First-principles data

r2SCAN+rVV10 gives Se2Te in R-3m a volume of 28.0 Å³ per atom.

r²SCAN gives BBe12C5 in P4/mmm a density of 2.39 g/cm³, an energy above competing phases of 32 meV/atom, a cohesive energy of 5.21 eV/atom and a states at Fermi level of 0.05 per eV per atom.

r²SCAN predicts that BaHo2NiO5 in Immm has a volume of 13.4 Å³ per atom. As measured, it has a volume of 13.66 Å³/atom (diffraction).

r2SCAN+rVV10 predicts that Sb2SrZn2 in P-3m1 has an energy of formation of -0.59 eV per atom.

r2SCAN+rVV10 predicts that ZrCoRuIn in F-43m has a largest atomic moment of 1.09 μB, a magnetisation of 0.00 T, a size of the spin polarisation at Fermi level of 0.00 % and a lead of parallel spins over the best other order of -36 meV per magnetic atom.

r²SCAN gives Pr3Os in Pnma a density of 8.36 g/cm³, an energy above competing phases of 6 meV/atom and a states at Fermi level of 0.93 per eV per atom.

r²SCAN predicts that the cubic perovskite HfO3Sr(310) surface has a surface energy of 1.49 J/m².

r²SCAN predicts that Ce2AuP2O in P-1 has a volume of 20.5 Å³ per atom. Experimentally, Ce2AuP2O (C2/m) has a volume of 20.25 Å³/atom (293 K, diffraction).